Simulation summary

crystal; symmetry; case; method; remark; result; experiment
cubic Re1 Ta1; No. 221; -; vdW-DF3-opt2; -; cell volume per atom 16.1 Å^3/atom; -
trigonal Ag2 Mg1 Pd3; No. 164; -; PET-OMat-S (machine-learned potential); without LO-TO splitting; maximum zone-center phonon frequency (no LO-TO splitting) 238 cm^-1; -
orthorhombic Ge1 Si1; No. 45; -; r²SCAN; -; N(E) within ~0.2 eV of EF 0.072 states/eV per atom; -
tetragonal Ba4 O5 Pb1; No. 79; -; HSE06; -; computed band gap 3.39 eV; -
tetragonal Ag1 Cu2 In1 Se4; No. 121; -; PBEsol; -; cell volume per atom 23.1 Å^3/atom; -
orthorhombic Hf2 N1 Zr1; No. 65; -1.2% [010] uniaxial strain; WC; -; "N(E) within ~0.2 eV of EF 0.440 states/eV per atom; Fermi-surface average of vF 3.980 10⁵ m/s"; -
tetragonal AgGaS2; -; under uniaxial strain of +2.4% in the [110] direction, other dimensions fixed; DD-r²SCANH; -; computed minimum direct band gap 2.563 eV; unstrained AgGaS2 (chalcopyrite, I-42d): band gap 2.55 eV
rhombohedral Pd1 S2 Ta1; No. 166; -; HSE06; -; cell volume per atom 17.7 Å^3/atom; -
L10 AuCu; P4/mmm; +2% uniaxial strain along [110]; HSEsol; doubtful: it relaxed to a cell whose proportions differ from the given one's by over 8%; frequency of the lowest Γ-point optical mode (negative values denote imaginary frequencies) 136.5 cm^-1; -
rhombohedral B2 Hf1 O6 Sr1; No. 167; cell parameters taken from BaB2HfO6; PBEsol; without LO-TO splitting; maximum zone-center phonon frequency (no LO-TO splitting) 1196 cm^-1; -
cubic Ag1 Pt1 Zn2; No. 225; -; AM05; -; frequency of the lowest Γ-point optical mode (negative values denote imaginary frequencies) 119.7 cm^-1; -
IrPtSi2; Pmn21; -; vdW-DF-cx; -; computed band gap 0.00 eV; -
hexagonal Ge1 Pd1 Ti1; No. 189; -; r²SCAN; -; "unit cell dimension a 6.594 angstrom; unit-cell parameter c 3.715 angstrom; ρ 8.080 g/cm³; average nearest-neighbour interatomic distance 2.562 angstrom"; a = 6.603, c = 3.7 Å (X-ray diffraction)
Li3AgGe2O6; P21; -; r²SCAN; doubtful; reciprocal of the direction-averaged inverse hole effective mass 4.083 mₑ; -
tetragonal Co1 Ru1 Y4; No. 97; -; PET-OMat-S (machine-learned potential); -; "c44 4.52 GPa; isotropic Poisson ratio (VRH) 0.403"; -
trigonal Se1 Te7 Zn8; No. 156; -; HSE06; -; heat of formation -0.63 eV per atom; -
tetragonal As2 In4 N1 Sb1; No. 82; -; PBEsol; -; heat of formation -0.01 eV per atom; -
cubic Al1 Ir1 Mn1 Ta1; No. 216; +0.75% [111] uniaxial strain; r²SCAN; without LO-TO splitting; maximum zone-center phonon frequency (no LO-TO splitting) 320 cm^-1; -
zinc-blende BeSe; F-43m; -; SevenNet-l3i5 (machine-learned potential); -; cell volume per atom 17.4 Å^3/atom; -
orthorhombic As1 Au1 B1 P1; No. 25; -; PET-OMat-S (machine-learned potential); without LO-TO splitting; maximum zone-center phonon frequency (no LO-TO splitting) 700 cm^-1; -
rhombohedral Mg3 S5 Se2 Zn4; No. 160; -; SCAN+rVV10; doubtful: the cell isn't fully relaxed; computed minimum direct band gap 2.438 eV; -
rhombohedral Hg1 Mn2 Y1; No. 160; -; PBEsol; doubtful; net spin moment 0.05 Bohr magnetons per atom; -
monoclinic Cd1 Hg1 Mg2 S3 Se1; No. 6; -; r²SCAN; -; heat of formation -1.07 eV per atom; -
monoclinic Mg5 Pb1 Se6; No. 12; -; HSE06; -; "computed minimum direct band gap 3.191 eV; reciprocal of the direction-averaged inverse hole effective mass 0.597 mₑ"; -
orthorhombic Hf1 N2 Ti3; No. 38; -; SevenNet-l3i5 (machine-learned potential); -; frequency of the lowest Γ-point optical mode (negative values denote imaginary frequencies) -34.11 cm^-1; -
trigonal Mo1 S1 Se3 Ti1; No. 156; -; rVV10; -; frequency of the lowest Γ-point optical mode (negative values denote imaginary frequencies) 22.96 cm^-1; -
tetragonal Mn1 Ni2 Pt1; No. 123; -; PBEsol; -; heat of formation -0.20 eV per atom; -
LiAg2BiCl6; R3; -; HLE16; -; "average high-frequency dielectric constant 3.125; orientationally averaged refractive index in the long-wavelength limit 1.768; refractive index difference ne − no -0.034"; -
rhombohedral Ir3 Y2 Zn1; No. 166; -; PBEsol; -; heat of formation -0.70 eV per atom; -
TiTaAl2; Cmmm; -; RPA@r²SCAN; -; heat of formation -0.33 eV per atom; -
tetragonal As4 Cs1 K1 Mg4 Rb2; No. 107; -; HSE06; -; computed band gap 1.76 eV; -
PtAu2Al; I-4m2; -; AM05; -; cell volume per atom 15.6 Å^3/atom; -